{"compound": "In₂CrMnO₆", "space_group": "P1", "system": "N_{O} center (site 4 of 6), site fraction 1/18", "method": "HSE", "computed widest gap near the Fermi level [eV]": 2.182, "computed gap between filled and empty levels [eV]": 2.182, "net spin moment of the cell [μB]": 20, "largest spin moment on one atom [μB]": 3.512}
{"compound": "WAs2", "space_group": "Cmc21", "system": "(010) surface, 11.7 Å film", "method": "GGA-PBEsol", "work function [eV]": 4.8}
{"compound": "GaAl₃P₃As", "space_group": "Pm", "system": "Al_{P} (q = 0) center (next to 3 Al and 1 Ga), relative to the pure elements, supercell of 32 atoms", "method": "HSE", "remark": "doubtful: it includes the strain energy of another functional's geometry", "formation energy [eV]": 4.1}
{"compound": "TiWAl₆", "space_group": "C2/m", "system": "Ti_{Al} (q = 0) center (next to 8 Al, 1 Ti and 3 W), calculated in a cell of 24 atoms", "method": "rev-vdW-DF2", "density of states within about 0.4 eV of the Fermi level [states/eV per atom]": 0.424}
{"compound": "In2BiO5", "space_group": "C2/c", "system": "(110) surface, 10.0 Å film", "method": "PBEsol+D3(BJ)", "remark": "doubtful: it includes the strain energy of another functional's geometry", "surface energy [J/m2]": 1.7}
{"compound": "ordered SnS₁.₅Te₀.₅", "space_group": "P1", "system": "V_{Te} (q = 0) center (site 2 of 2), calculated in a cell of 24 atoms", "method": "HSE06+D3(BJ)", "density of states within about 0.4 eV of the Fermi level [states/eV per atom]": 0.096}
{"compound": "Ag13In3", "space_group": "Amm2", "system": "neutral Ag vacancy (site 5 of 7), 32-atom cell", "method": "r²SCAN", "density of states within about 0.4 eV of the Fermi level [states/eV per atom]": 0.261}
{"compound": "(001) ZrSnO₄ surface", "space_group": "C2/c", "system": "d_slab = 3.8 Å", "method": "SevenNet-0 (machine-learned potential)", "surface energy [J/m2]": 0.8}
{"compound": "Ag₂Al₂SeS₃", "space_group": "C2", "method": "WC", "computed band gap [eV]": 1.8}
{"compound": "(100) GaAl₃BAs₅ surface", "space_group": "Imm2", "system": "d_slab = 7.7 Å", "method": "HSE", "remark": "doubtful: it includes the strain energy of another functional's geometry", "surface energy [J/m2]": 0.7}
{"compound": "RuNiSi", "system": "(001) film, about 10 Å thick (on the ordered crystal's own axes), with Co for the outermost Ni", "method": "HISS", "magnetic moment [μB/atom]": 0.6}
{"compound": "Hg₂Zn₃Se₄Te", "space_group": "Imm2", "method": "MACE-MPA-0 (machine-learned potential)", "formation energy [eV/atom]": -0.5}
{"compound": "CaAu6Si2", "space_group": "P4/mmm", "method": "MS1", "density of states within about 0.4 eV of the Fermi level [states/eV per atom]": 0.302}
{"compound": "U₂Ni₂Sn", "space_group": "P4/mbm", "system": "Co_{Ni} center, 25% Co-doped", "method": "GGA-PBEsol", "lattice constant a [Å]": 6.687, "lattice constant c [Å]": 3.965, "mean distance from the doped site to its 9 nearest neighbours [Å]": 2.703, "change in volume per atom [%]": -0.972}
{"compound": "Ca₂CdSb₂", "space_group": "Pnma", "method": "GGA-PBEsol", "lattice constant a [Å]": 7.137, "lattice constant b [Å]": 4.597, "lattice constant c [Å]": 17.36, "density [g/cm³]": 5.085, "mean distance to the nearest neighbour [Å]": 2.964, "shortest distance between two atoms [Å]": 2.828, "measured": "a = 7.254, b = 4.603, c = 17.521 Å (120 K, diffraction, on the paper's own axes)"}
{"compound": "LaRhGa", "space_group": "P4/nmm", "system": "(100) surface, 4.3 Å film", "method": "r2SCAN+D3(BJ)+SOC", "density of states within about 0.2 eV of the Fermi level [states/eV per atom]": 0.969}
{"compound": "Zr₃NbPd₂", "system": "thin (110)-oriented layer, t_film ≈ 10 Å, surface ∥ parent {110}_cubic", "method": "GGA-PBEsol", "density of states within about 0.2 eV of the Fermi level [states/eV per atom]": 1.359}
{"compound": "Ti₃Mo₁₃", "space_group": "Amm2", "system": "Mo_{Ti} (q = 0) center (next to 11 Mo and 3 Ti), Ti-rich case, periodic cell with 32 atoms", "method": "HSE", "remark": "doubtful: it includes the strain energy of another functional's geometry", "formation energy [eV]": 0.2}
{"compound": "FePd₅Sb", "space_group": "P4/mmm", "system": "Co_{Fe} center, site fraction 1/4", "method": "r²SCAN", "density of states within about 0.4 eV of the Fermi level [states/eV per atom]": 0.396, "spin polarisation near the Fermi level [%]": -3.93, "net spin moment of the cell [μB]": 1.587, "largest spin moment on one atom [μB]": 3.596}
{"compound": "(100) TiNi₃Al₄ surface", "space_group": "I4/mmm", "system": "d_slab = 3.9 Å", "method": "HSE", "magnetic moment [μB/atom]": 0.3}
{"compound": "(010) BaCuBiTe₃ surface", "space_group": "P2₁/m", "system": "d_slab = 8.8 Å", "method": "HSE", "surface energy [J/m2]": 0.3}
{"compound": "CsAuS", "space_group": "Cmcm", "method": "HSE", "lattice constant a [Å]": 7.099, "lattice constant b [Å]": 8.597, "lattice constant c [Å]": 6.964}
{"compound": "(100) MoAl surface", "space_group": "P4/nmm", "system": "d_slab = 9.6 Å", "method": "GGA-PBEsol", "work function [eV]": 4.1}
{"compound": "CoPdP", "space_group": "P4/nmm", "method": "TM", "density of states within about 0.2 eV of the Fermi level [states/eV per atom]": 0.267}